Calculated properties

formula, space group, system, functional, remark, volume per atom [Å^3/atom], experimental value
Cl6 Cu1 Li1 Pb2, R3, -, LDA, doubtful: it relaxed to a cell whose proportions differ from the given one's by over 8%, 22.8, -
ordered CuCNSe₀.₅S₀.₅, Pm, -, PBEsol, -, 17.8, -
Ge1 Pr1 Ti1, P4/nmm, +2.4% biaxial strain in the (100) plane, PBEsol, -, 21.4, unstrained Ge1 Pr1 Ti1 (P4/nmm): volume = 22.24 Å³/atom (diffraction)
As1 K1 Te3, Immm, -, r2SCAN, -, 36.0, -
TaNO, C2/m, +0.8% biaxial strain in the (100) plane, HSE06, -, 13.5, unstrained TaNO (C2/m): volume = 13.51 Å³/atom (diffraction)
SrPtSb2O6, R3, -, PBEsol, -, 15.2, -
CoNi6Sb, P4/mmm, -0.5% biaxial strain in the (110) plane, PBEsol, -, 11.4, -
O5 Rb4 W1, I4, -, r2SCAN, -, 20.1, -
MoOs3, Pmmn, -, MACE-MPA-0 (machine-learned potential), -, 14.8, -
VW4Ge3, I4/mcm, +0.75% biaxial strain in the (001) plane, SevenNet-0 (machine-learned potential), -, 15.1, -
O6 Pb1 Ru1 Sr2, P4/mmm, -, r2SCAN, -, 14.0, -
Co2 Fe1 Ti2, Immm, +1% uniaxial strain along [001], SevenNet-l3i5 (machine-learned potential), -, 13.7, -
Ir1 Y3, Cmcm, at 6 GPa, r2SCAN, -, 24.9, -
Ba2SrZr3O9, Pmm2, -, PBEsol, -, 14.5, -
Ge2 Ir3 Nb3 Si1, P6̄2m, -, PBEsol, -, 15.1, -
HfZrS3, C2/m, +1.6% uniaxial strain along [100], PBEsol, -, 19.5, -
TaAu3, Pm-3m, -, MS2, -, 17.2, -
Hf3Ni4Ge4, Immm, -, PBEsol, -, 14.5, -
PbO2, I41/amd, +3% biaxial strain in the (100) plane, PBEsol, -, 16.7, unstrained PbO2 (P42/mnm): volume = 13.87 Å³/atom (diffraction)
ordered Co₂AlSi₁.₅Ge₀.₅, Cm, at 10 GPa, optPBE-vdW, -, 12.1, -
Nb2MoO8, Cmm2, +2% biaxial strain in the (001) plane, WC, -, 14.4, -
Ag1 Au1 Cs2 Se2, P6̄m2, -, PET-MAD-S 1.6 (machine-learned potential), -, 32.2, -
In1 Pd6 Te1, P4/mmm, +2% uniaxial strain along [110], PBEsol, -, 16.0, -
L12 Ni₃Si, -, +2% biaxial strain in the (110) plane, LDA, -, 10.4, -